Benchmark for GdNi9In2 (P4/mbm)

### Lattice constant a
| source | value | notes |
|---|---|---|
| PBE+U | 8.233 Å | calculated |
| expt. | 8.232 Å | - |

### Lattice constant c
| source | value | notes |
|---|---|---|
| PBE+U | 4.846 Å | calculated |
| expt. | 4.834 Å | - |